In the lab, SnS0.75Se0.25 (alloy, orthorhombic, Pnma) shows a smallest direct gap of 1.2 eV (film, UV-Vis transmission). Within HSE06 hybrid DFT, Sn4SeS3 (Pm, #6) is found to have a calculated VBM–CBM gap of 0.76 eV.

Hf2Nb3MoN6 (Amm2, #38) (under biaxial strain of -3% in the (001) plane, other dimensions fixed) was studied in DFT (PBEsol), where its density of states within about 0.4 eV of the Fermi energy equals 0.345 states/eV per atom, its E_strain equals 49.55 meV atom⁻¹ and its mean biaxial stress (tension positive) equals -26.51 GPa.

Within DFT (PBEsol), Hf2W2N3 (Imm2, #44) is found to have a volume of 11.7 Å^3/atom.

Within DFT (PBEsol), Y2ZrN3 (P-3m1, #164) is found to have a density of states within about 0.2 eV of the Fermi energy of 0.188 states/eV per atom.

In2Al4As5Sb (P3m1, #156) (at 4 GPa) was studied in HSE06 hybrid DFT, where its volume equals 24.3 Å^3/atom.

Within DFT-LDA, CsLi2Br3 (P-4m2) is found to have an elastic stiffness constant C13 of 19.91 GPa, an elastic stiffness constant C33 of 29.13 GPa, an elastic stiffness constant C44 of 12.92 GPa, a Poisson's ratio (Voigt–Reuss–Hill average) of 0.319, a longitudinal sound velocity vl (polycrystalline) of 3.024 km s⁻¹ and a S-wave velocity of the polycrystalline material of 1.560 km s⁻¹.

Ta6InBi (Pm-3, #200) was studied in PET-MAD-S 1.6 (machine-learned potential), where its lowest zone-center optical phonon frequency (negative if imaginary) equals 63.88 1/cm.

C4N5Te3 (P-1, #2) (at 4.5 GPa) was studied in HSE06+D3(BJ), where its calculated VBM–CBM gap equals 0.00 eV.